DFT results

* Sr2ZnSb2 (Cmc21): PBEsol bulk modulus 37 GPa
* Cd₂HgZn₃S₆ (Pm, No. 6): PBEsol bulk modulus 68 GPa
* CaMn2Bi2 (P21/m): PBEsol (remark: not the ground state) bulk modulus 44 GPa [measured: CaMn2Bi2 (trigonal La2O3-type, P-3m1): bulk modulus = 38.6 GPa (single crystal, 296 K, single-crystal XRD compression curve)]
* Zr6AlCrO2 (Amm2): PET-OMat-S (machine-learned potential) bulk modulus 115 GPa
* Co₆HfZr₂Si₆ (I4/mmm, No. 139): SevenNet-l3i5 (machine-learned potential) bulk modulus 188 GPa
* Cd₂SiGeP₃As (P1, No. 1): PBEsol bulk modulus 74 GPa
* ZrTiCuAu₃ (Imm2, No. 44): PET-OMat-S (machine-learned potential) bulk modulus 140 GPa
* BeZnS₂ (I-42d, No. 122): PET-OMat-S+D3(BJ) (machine-learned potential) bulk modulus 87 GPa
* SrMgLaIn (P4mm, No. 99): PBEsol bulk modulus 33 GPa
* RbPbTlBr₆ (P312, No. 149): PET-OMAD-S (machine-learned potential) bulk modulus 12 GPa
* Cd₃Zn₂S₂Se₃ (R3m, No. 160): PET-MAD-S 1.6 (machine-learned potential) bulk modulus 56 GPa
* CmCd₃O₄ (Pm-3m, No. 221): HSE06 bulk modulus 136 GPa
* Mg6Ga5Al (Immm): MACE-MPA-0 (machine-learned potential) bulk modulus 44 GPa
* Ca₄PdAu₂Ag (R-3m, No. 166): PBEsol bulk modulus 54 GPa
* Cu₂Ni₃Pd₂ (Cm, No. 8): EAM (force field) bulk modulus 129 GPa
* TiRhSi (Pnma, No. 62): PBEsol bulk modulus 204 GPa
* Cd₃SnAt₈ (Pm, No. 6): rVV10 bulk modulus 20 GPa
* Nd2BiSb3O8I2 (I4mm): SevenNet-0 (machine-learned potential) bulk modulus 51 GPa
* TaCrAlC (P6₃mc, No. 186): PET-OMat-S (machine-learned potential) bulk modulus 159 GPa
* Rh4PdGa5 (P4/mmm): PET-OMat-S (machine-learned potential) bulk modulus 164 GPa
* In6AlP5Sb2 (R3m): MACE-MPA-0 (machine-learned potential) bulk modulus 57 GPa
* AuInSn (P42/mmc): PET-OMAD-S (machine-learned potential) bulk modulus 66 GPa
* ordered AlAs₀.₅Sb₀.₅ (Pm, No. 6): PBEsol bulk modulus 61 GPa
* CaMnOS (Cmc2₁, No. 36): PBEsol (remark: not the ground state) bulk modulus 74 GPa
* HfTiInAl (I4/mmm, No. 139): r²SCAN bulk modulus 111 GPa
* Co₇Pd₄Ni₃ (P3m1, No. 156): PBEsol bulk modulus 222 GPa
* SrCa₃S₂Cl₄ (Pm, No. 6): r2SCAN+D3(BJ) bulk modulus 24 GPa
* RuNiGaAl (Pmmm, No. 47): HSE06 bulk modulus 205 GPa
* CoCu₂ (I4/mmm, No. 139): PBEsol bulk modulus 185 GPa
* Co₂Pt₂Ni₅ (C2/m, No. 12): EAM (force field) bulk modulus 198 GPa
* Ni₂Si (I4/mmm, No. 139): PET-OMat-S (machine-learned potential) (remark: doubtful) bulk modulus 184 GPa [measured: Ni2Si (Pbnm, Pnma): bulk modulus = 147 GPa (third-order Birch-Murnaghan fit to 75 GPa, X-ray diffraction)]
* LaYMn₂Al₆ (Fm-3m, No. 225): r²SCAN bulk modulus 93 GPa